Simulation summary

Compound; Space group; System; Functional; Theoretical Eg^dir [eV]; expt.
alpha-LiAlO2; R-3m; +0.75% biaxial strain in the (0001) plane; PBE+D4; 6.334; -
hexagonal Ge2Sb2Te5; -; -; HSE06; 0.473; optical gap = 0.5 eV (hexagonal)
MoSSe; P-6m2; at 2 GPa; B3LYP; 1.819; -
InBP2; R3m, No. 160; biaxially strained by +1.2% in the (0001) plane; r2SCAN; 0.424; -
AsTaO4; Cmmm, No. 65; external pressure of 1.5 GPa; GLLB-SC; 2.099; -
GaAlN2; P3m1; -1% uniaxial strain along [1-100]; HSE06@PBE; 3.854; -
brucite-type H2CdO2; -; -1.5% strain applied along the [0001] axis; HSE06@PBE; 3.665; -
Sr3HfTi2O9; P-3m1; -; HSE06; 3.959; -
hexagonal CrSi2; -; +2% strain applied along the [0001] axis; GW (G₀W₀@PBE); 0.755; unstrained CrSi2 (P6222): smallest direct gap = 0.67 eV (optical absorption)
trigonal Mg3As2; -; -; r2SCAN; 1.695; Mg3As2 (cubic, Ia-3): band gap = 2.6 eV
K2SbNbO6; Pmm2, No. 25; -; PBE; 1.364; -
ordered Cd0.25Zn0.75O; Cm, No. 8; -; HSE06@PBE; 1.875; Cd0.25Zn0.75O (alloy, P63mc): band gap = 2.46 eV (film, near-band-edge luminescence)